First-principles data

formula; symmetry; case; theory; remark; result; observed
V5Co; Cmmm; -; MEAM (force field); without LO-TO splitting; highest zone-center phonon frequency 267 cm-1; -
LaYCu2Si2; P-3m1, trigonal; -; r²SCAN; -; density of states within about 0.2 eV of the Fermi level 0.317 states/eV per atom; -
CoAgAl; P3m1, trigonal; -; PET-OMat-S (machine-learned potential); -; "shear modulus (Hill average) 40.37 GPa; Young's modulus (Hill average) 108.0 GPa; elastic constant C11 168.1 GPa; elastic constant C12 93.15 GPa; elastic constant C13 71.59 GPa; elastic constant C33 192.9 GPa"; -
CaMnRhP2; I-4m2, tetragonal; -; r²SCAN; -; volume 16 Å³/atom; -
TiTaIrRu5; Pmm2, orthorhombic; -; GGA-PBEsol; without LO-TO splitting; highest zone-center phonon frequency 234 cm-1; -
α-B; R-3m; -; LMBJ; doubtful; mean electron effective mass 1.25 m_e; B (β-rhombohedral, R-3m): electron mass 4.5 m_e
Ti3Fe4Ga; P4/mmm, tetragonal; +4.5% biaxial strain in the (001) plane, other dimensions held; r²SCAN; -; "energy relative to the unstrained cell 67.95 meV/atom; mean in-plane stress, positive in tension 18.22 GPa"; -
Fe6PbSi; R-3m, rhombohedral; -; LAK; -; "density of states within about 0.2 eV of the Fermi level 0.529 states/eV per atom; spin polarisation near the Fermi level -45.79 %; largest spin moment on one atom 2.928 μB"; -
Ca2LaPt2PdGa3; Amm2, orthorhombic; at 9 GPa; HSE; -; calculated band gap 0.0 eV; -
Co7Ni5; Pmm2, orthorhombic; -; GGA-PBEsol; -; net magnetic moment 1.2 μB/atom; -
Ag3Sn; P63/mmc; -0.8% biaxial strain in the (10-10) plane; PET-OMat-S (machine-learned potential); -; volume 19 Å³/atom; unstrained Ag3Sn (Pmmn): volume 18.49 Å³/atom (diffraction)
Ag8Sn; I4/mmm, tetragonal; -; r²SCAN; -; volume 18 Å³/atom; -
Ca3PdCu; P2_1/m, monoclinic; -; PET-OMAD-S (machine-learned potential); -; volume 25 Å³/atom; -
HfAg4Zn; F-43m, cubic; on the lattice of HfLi4Zn; SOGGA; -; density of states within about 0.2 eV of the Fermi level 0.255 states/eV per atom; -
Na2LaBiSe4; P2/m, monoclinic; -; GGA-PBEsol; -; "shear modulus (Hill average) 21.16 GPa; Young's modulus (Hill average) 53.24 GPa; Poisson's ratio (Hill average) 0.258; longitudinal speed of sound in a polycrystal 3.453 km/s; transverse speed of sound in a polycrystal 1.971 km/s"; -
In2CuTiS4; Amm2, orthorhombic; -; r²SCAN; -; density of states within about 0.2 eV of the Fermi level 0.592 states/eV per atom; -
Fe3Pd; Cmmm, orthorhombic; -; SCAN; doubtful: it includes the strain energy of another functional's geometry; formation energy 0.0 eV/atom; -
WTi2Mo2C5; R3m, rhombohedral; -; r²SCAN; -; "lattice constant a 3.065 Å; lattice constant c 37.94 Å; density 8.577 g/cm³; mean distance to the nearest neighbour 2.167 Å; shortest distance from W to its first shell of neighbours 2.164 Å; longest distance from W to its first shell of neighbours 2.177 Å"; -
Re2SSe3; P3m1; -; r²SCAN+D3(BJ); -; density of states within about 0.2 eV of the Fermi level 0.939 states/eV per atom; -
Ta5Fe4Cu; P4/mmm; -; PET-OMat-S (machine-learned potential); -; formation energy -0.1 eV/atom; -
RuAl2; Pnma, orthorhombic; -; vdW-DF2; -; calculated band gap 0.0 eV; RuAl2 (Fddd): band gap 0.3 eV (polycrystal, 95% dense, Arrhenius fit of resistivity above 500 K)
Tl2Ni3Se4; Fmmm; +3.6% shear strain between [010] and [100]; BEEF-vdW; doubtful: the gap is so narrow that the bands may be crossed or inverted; calculated smallest direct gap 0.171 eV; -
Er2TeS; R-3m; -; GGA-PBEsol; doubtful; density of states within about 0.2 eV of the Fermi level 3.469 states/eV per atom; -
Co5Al2; R-3m, rhombohedral; -; PBEsol+DMFT; -; "largest lasting moment of a d shell in the paramagnet 1.421 μB; largest instantaneous moment of a d shell 1.788 μB; mass enhancement of the quasiparticles 3.296"; -